Q: What does r2SCAN meta-GGA give for SrIrPdGe₂ (space group P4/nmm)?
A: The bulk modulus is 117 GPa.

Task: estimate the r²SCAN+U result for LaNiO₃ (space group Pm3̄m).
Answer: bulk modulus 192 GPa
As measured, LaNiO3 (R-3c) has a bulk modulus of 188 GPa (powder, room-temperature measurement).

Task: estimate the r²SCAN+rVV10 result for Cu(NO₃)₂·6H₂O (space group P1̄).
Answer: bulk modulus 26 GPa

Task: estimate the r2SCAN meta-GGA result for La3ZnN3 (space group P4/mmm).
Answer: bulk modulus 113 GPa

Task: estimate the r²SCAN+rVV10 result for MgHg₄S₅ (space group I4̄m2).
Answer: bulk modulus 62 GPa

Q: What does r2SCAN meta-GGA give for MgIr₂Sn (space group P4/mmm)?
A: The bulk modulus is 192 GPa.

Task: estimate the r2SCAN meta-GGA result for MgCrSe₂ (space group P4/mmm).
Answer: bulk modulus 74 GPa

Q: What does r2SCAN meta-GGA give for Sr₄ScIn₅ (space group P4/mmm)?
A: The bulk modulus is 36 GPa.

Q: What does r2SCAN meta-GGA give for Pd₃CrS₄ (space group P4̄3m)?
A: The bulk modulus is 54 GPa.

Q: What does r2SCAN meta-GGA give for SrIr2Zn3 (space group Cmcm)?
A: The bulk modulus is 102 GPa.

Q: What does r2SCAN meta-GGA give for CrTi3Se6 (space group R-3)?
A: The bulk modulus is 54 GPa.

Task: estimate the r2SCAN meta-GGA result for Ba₂ZrTiN₄ (space group P4mm).
Answer: bulk modulus 108 GPa

Task: estimate the r2SCAN meta-GGA result for Ag₄TeSe (space group Amm2).
Answer: bulk modulus 54 GPa

Task: estimate the r2SCAN meta-GGA result for CaMg₄Pd₅ (space group P4/mmm).
Answer: bulk modulus 92 GPa

Task: estimate the r2SCAN meta-GGA result for CuP₂ (space group P2₁/c).
Answer: bulk modulus 99 GPa

Q: What does r2SCAN meta-GGA give for La₂PdAl (space group P4/mmm)?
A: The bulk modulus is 61 GPa.

Task: estimate the r²SCAN+rVV10 result for ZrF4·3H2O (space group P21/c).
Answer: bulk modulus 32 GPa

Q: What does r2SCAN meta-GGA give for Zr₆C₅ (space group C2/c)?
A: The bulk modulus is 192 GPa.

Task: estimate the r2SCAN meta-GGA result for BaLaIn₆ (space group Pmm2).
Answer: bulk modulus 43 GPa

Q: What does r2SCAN meta-GGA give for Ga₂SbP (space group I4̄2d)?
A: The bulk modulus is 68 GPa.

Q: What does r²SCAN+U give for Cu₃ZnFe₄O₁₂ (space group Im3̄)?
A: The bulk modulus is 204 GPa.

Task: estimate the r²SCAN+rVV10 result for C₇H₁₃NO₂S₂ (space group P2₁).
Answer: bulk modulus 14 GPa

Task: estimate the r2SCAN meta-GGA result for Ta₂NiSi₂ (space group C2/m).
Answer: bulk modulus 231 GPa

Task: estimate the r2SCAN meta-GGA result for Ir₃Ge (space group I4/mcm).
Answer: bulk modulus 303 GPa